Simulation summary

Within r²SCAN+rVV10, Sn5Te3SeS (R3m) is found to have a formation enthalpy of -0.34 eV/atom.

Within hybrid DFT (HSE06), the yttrium indium oxide Y₄In₂O₉ (Cmc2₁, no. 36) is found to have a formation enthalpy of -2.99 eV/atom.

Within r²SCAN+rVV10, zinc-blende beryllium sulfide is found to have a formation enthalpy of -1.24 eV/atom. As measured, it has a formation enthalpy of -56.1 kcal/mol (sphalerite, powder).

Within hybrid DFT (HSE06), TaInNF₃ (Cmc2₁, no. 36) is found to have a formation enthalpy of -2.11 eV/atom.

Within DFT (r2SCAN), WMo (Cmmm) is found to have a formation enthalpy of 0.00 eV/atom.

cobalt dioxide (Pbcn, no. 60) was studied in DFT (r2SCAN), where its formation enthalpy equals -1.10 eV/atom.

Within r²SCAN+U, the copper oxide Cu₃O₄ (P2₁/c, no. 14) is found to have a formation enthalpy of -0.59 eV/atom.

Within r²SCAN+rVV10, intermetallic U₅Mo (P6mm, no. 183) is found to have a formation enthalpy of 0.18 eV/atom.

thallium(I) sulfide (P6₃/mmc, no. 194) was studied in optB86b-vdW, where its formation enthalpy equals -0.34 eV/atom. Measurements on Tl2S (R-3) find a formation enthalpy of -22.7 kcal/mol, or -0.328 eV/atom (298 K).

Within hybrid DFT (HSE06), beryllium diphosphide (I4₁/amd, no. 141) is found to have a formation enthalpy of -0.35 eV/atom.

Li3Ti5Co3Ni2Ge5 (I-4m2) was studied in DFT (r2SCAN), where its formation enthalpy equals -0.58 eV/atom.

the bismuth titanium oxide Bi₂Ti₃O₉ (P2₁, no. 4) was studied in r²SCANh, where its formation enthalpy equals -2.60 eV/atom.

Within HSEsol, half-Heusler IrZrSb is found to have a formation enthalpy of -1.22 eV/atom.

Within DFT (r2SCAN), C15 Co₂Hf (Fd3̄m, no. 227) is found to have a formation enthalpy of -0.28 eV/atom. Experimentally, it has a formation enthalpy of -118.2 kJ/mol (298 K, direct synthesis calorimetry).

the copper iron sulfide CuFe₂S₃ (Cmc2₁, no. 36) was studied in DFT (r2SCAN), where its formation enthalpy equals -0.51 eV/atom.

Within DFT (r2SCAN), CaSr₂Ge₂N₂ (P2₁/m, no. 11) is found to have a formation enthalpy of -0.83 eV/atom.

intermetallic MgPtBi (F4̄3m, no. 216) was studied in DFT (r2SCAN), where its formation enthalpy equals -0.60 eV/atom.

Cd₃SiAs₃ (P2/c, no. 13) was studied in r²SCAN+rVV10, where its formation enthalpy equals -0.12 eV/atom.

Within hybrid DFT (HSE06), Sn₂Zn₂AsP₃ (C2, no. 5) is found to have a formation enthalpy of -0.26 eV/atom.

Within r²SCAN+rVV10, Zn₃GeAs₂Se₂ (P4̄m2, no. 115) is found to have a formation enthalpy of -0.50 eV/atom.

Within DFT (r2SCAN), the thallium molybdenum bromide TlMoBr₄ (P2₁/c, no. 14) is found to have a formation enthalpy of -0.85 eV/atom.

Within DFT (r2SCAN), the iridium platinum beryllium silicide Ir₂Pt₆BeSi₃ (Cmmm, no. 65) is found to have a formation enthalpy of -0.73 eV/atom.

Within hybrid DFT (HSE06), Cd₃HgSb₃As₂P₃ (P1, no. 1) is found to have a formation enthalpy of -0.05 eV/atom.

Within r²SCAN+rVV10, intermetallic BaPr₂Cu₂ (Cmmm, no. 65) is found to have a formation enthalpy of -0.03 eV/atom.